First-principles data

Within PBE, CaGeHSc in P-6m2 is found to have a net spin moment of 0.00 μB per atom.
CsCl-type AgLi was studied in r2SCAN, where its bulk elastic modulus equals 47 GPa.
Within a test of r²SCAN's magnetic order (no splitting calculated), Cl₂F₂Tc in P-42₁m is found to have a HSE06 mean altermagnetic band splitting of 0.000 eV.
Within r2SCAN, Ho₃In₂Mg₃Pd in P-62m is found to have a volume per atom of 23.8 Å³ per atom.
Fe₅LiO₈ in R3m (pH: 14) was studied in a Pourbaix diagram (r²SCAN+U, with tabulated energies of ions and oxides), where its aqueous decomposition free energy ΔG_pbx at 1.5 V and pH 14 equals 0.04 eV per atom, its fraction of non-O, non-H atoms dissolved or released as gas at pH 14 and 1.5 V equals 17 % and its PBR based on oxygen-containing solid products (pH 14, 1.5 V) equals 0.9.
Within PBE0, BaSr2Hf2O7 in I4/mmm is found to have a formation energy from the elements of -3.35 eV per atom.
In the lab, O5SV (P4/n) shows a volume of 11.48 Å³/atom (diffraction). alpha-O₅SV in P4/n was studied in r²SCAN+U, where its volume per atom equals 11.0 Å³ per atom.
MoO₆Sr₂Ta in I4/m was studied in r²SCAN+U, where its net spin moment equals 0.00 μB per atom.
Within HSE06, CCaO₃ in Pnma is found to have a calculated direct band gap of 6.90 eV.
Within r2SCAN, Ba₂Fe₂O₆Sr in I4/mmm is found to have a formation energy from the elements of -2.48 eV per atom.
Within r²SCAN+U, F₆PdV in P-1 is found to have a largest atom-resolved magnetic moment of 1.41 μB, a J_s of 0.00 T and a ferromagnetic stabilization energy relative to the lowest competing magnetic order of -40.7 meV per magnetic atom.
Within r2SCAN, LiPd₂Sn₆ in P4/mbm is found to have a ρ of 7.97 g/cm^3, an energy above the lowest-energy combination of other phases of 52 meV atom⁻¹, a cohesive energy of 3.52 eV per atom and a N(E_F) of 0.40 per eV per atom.
Si3H(NH2)NCl7 in P1 was studied in r²SCAN+rVV10, where its calculated direct band gap equals 5.49 eV.
KLiS in P4/nmm was studied in r2SCAN, where its ρ equals 2.01 g/cm^3, its energy above the lowest-energy combination of other phases equals -41 meV atom⁻¹ and its cohesive energy equals 3.22 eV per atom.
Al₄Co₄Fe₅Ti₃ in P-43m was studied in r2SCAN, where its volume per atom equals 11.8 Å³ per atom.
Experiment gives La2PdGe6 (La2AlGe6 type, C2/m) a density of 7.09 g/cm³ (single crystal, X-ray density, single-crystal X-ray diffraction). Within r2SCAN, La2PdGe6 in Cm is found to have a ρ of 6.78 g/cm^3, an energy above the lowest-energy combination of other phases of 61 meV atom⁻¹, a cohesive energy of 4.51 eV per atom and a N(E_F) of 0.26 per eV per atom.
When Ba2O8Si2Ti (P4bm) is measured, the refractive index is 1.775 (fresnoite) and the size of the birefringence is 0.01 (fresnoite, single crystal, at 589 nm, synthetic). Within r²SCAN with independent particles and G0W0's gap, at long wavelengths, Ba₂O₈Si₂Ti in P4bm (gap: G0W0, wavelength: 589, thickness: 500) is found to have a static refractive index in the independent-particle approximation of 1.70 and an independent-particle birefringence Δn in the long-wavelength limit of 0.049.
Cu3Cl4 in P21/c was studied in r2SCAN (remark: the magnetic order is undecided), where its largest atom-resolved magnetic moment equals 0.34 μB, its J_s equals 0.08 T, its magnitude of the spin polarisation of the Fermi-level density of states equals 99 % and its ferromagnetic stabilization energy relative to the lowest competing magnetic order equals 2 meV per magnetic atom.
Ca₆Co₉Ni₄Pb in I4/mcm was studied in r2SCAN (remark: the magnetic order is undecided), where its largest atom-resolved magnetic moment equals 1.95 μB, its J_s equals 0.54 T, its magnitude of the spin polarisation of the Fermi-level density of states equals 52 % and its ferromagnetic stabilization energy relative to the lowest competing magnetic order equals 2 meV per magnetic atom.
Within HSE06, ClO₄TmW in P-1 (remark: 4f moments left out) is found to have a net spin moment of 0.00 μB per atom.
Within r2SCAN, B₂C₃W₄ in R-3m is found to have a calculated band gap E_g of 0.00 eV.
CoFI₅Zr in P1 was studied in r²SCAN+U, where its calculated band gap E_g equals 1.97 eV.
AgHg4O4F in C2/c was studied in r²SCAN+rVV10, where its calculated band gap E_g equals 0.84 eV.
BaMg₂Sb₂ in P-3m1 was studied in r2SCAN, where its G equals 27 GPa and its modulus of elasticity equals 67 GPa.